At the HSE06 hybrid DFT level, In₄MnMgSe₈ in R3m shows a computed lowest direct bandgap of 0.34 eV.
At the HSE06 hybrid DFT level, monoclinic GeAs in C2/m shows a computed lowest direct bandgap of 0.95 eV and a computed band-gap energy (incl. SOC) of 0.94 eV. As measured, GeAs (C2/m) has a band gap of 0.8 eV (monoclinic layered, single crystal, 77 K, scanning tunnelling spectroscopy).
According to HSE06 hybrid DFT, V₂SrO₄ in Pmmn has a computed lowest direct bandgap of 2.59 eV.
At the r2SCAN+U level, Ho2Cu2O5 in Pna21 (remark: 4f levels left out) shows a computed lowest direct bandgap of 2.08 eV.
At the HSE06 hybrid DFT level, Tl₂FeSe₂O₆ in C2/m shows a computed lowest direct bandgap of 1.78 eV and a computed band-gap energy (incl. SOC) of 1.56 eV.
According to HSE06 hybrid DFT, ZrCrSr₂O₆ in I4/m has a computed lowest direct bandgap of 1.95 eV.
At the HSE06 hybrid DFT level, brandtite (Ca₂Mn(AsO₄)₂·2H₂O) shows a computed lowest direct bandgap of 4.25 eV.
According to HSE06 hybrid DFT, Na2Ca2OsO6 in C2/m has a computed lowest direct bandgap of 1.63 eV.
At the HSE06 hybrid DFT level, RhLiRb₂Cl₆ in P-3m1 shows a computed lowest direct bandgap of 3.36 eV and a computed band-gap energy (incl. SOC) of 3.31 eV.
According to HSE06 hybrid DFT, ScCuCaTe₂Se in Cmcm has a computed lowest direct bandgap of 1.35 eV, a computed band-gap energy (incl. SOC) of 0.84 eV and a computed Eg^dir (with SOC) of 1.20 eV.
At the HSE06 hybrid DFT level, NiCo3(PO4)4 in Pm shows a computed lowest direct bandgap of 1.69 eV.
According to HSE06 hybrid DFT, ZnGeO₃ in Pnma has a computed lowest direct bandgap of 3.97 eV and a computed band-gap energy (incl. SOC) of 3.97 eV.
According to HSE06 hybrid DFT, CuLi₅F₈ in R-3m has a computed lowest direct bandgap of 3.70 eV.
According to HSE06 hybrid DFT, Ir₂Nb₂GeSi in Pm has a computed lowest direct bandgap of 1.59 eV, a computed band-gap energy (incl. SOC) of 1.17 eV and a computed Eg^dir (with SOC) of 1.55 eV.
At the HSE06 hybrid DFT level, SrNF in C2/m shows a computed lowest direct bandgap of 2.35 eV.
At the HSE06 hybrid DFT level, Cs₂RuNO₅C₂Cl₃ in P-1 shows a computed lowest direct bandgap of 3.32 eV and a computed band-gap energy (incl. SOC) of 3.30 eV.
According to r2SCAN+rVV10, C₁₃H₁₀O₅ in P-1 has a computed lowest direct bandgap of 2.67 eV.
According to HSE06 hybrid DFT, LaTlLi₂O₄ in I-42m has a computed lowest direct bandgap of 3.43 eV, a computed band-gap energy (incl. SOC) of 3.18 eV and a computed Eg^dir (with SOC) of 3.39 eV.
At the r2SCAN+rVV10 level, Al₅AgTe₈ in C2 shows a computed lowest direct bandgap of 1.20 eV and a computed band-gap energy (incl. SOC) of 1.05 eV.
According to HSE06 hybrid DFT, AlLaSe₂ in Pm has a computed lowest direct bandgap of 1.32 eV and a computed band-gap energy (incl. SOC) of 0.61 eV.
According to HSE06 hybrid DFT, Sr2Fe(CO3)F5 in P21/c has a computed lowest direct bandgap of 4.04 eV.
At the HSE06 hybrid DFT level, C7H6N2S in P21/m shows a computed lowest direct bandgap of 4.21 eV and a computed band-gap energy (incl. SOC) of 4.16 eV.
According to HSE06 hybrid DFT, NbNa₃O₄ in C2/m has a computed lowest direct bandgap of 5.65 eV and a computed band-gap energy (incl. SOC) of 5.62 eV.
At the HSE06 hybrid DFT level, RhYLa₂O₆ in P2₁/c shows a computed lowest direct bandgap of 3.73 eV and a computed band-gap energy (incl. SOC) of 3.61 eV.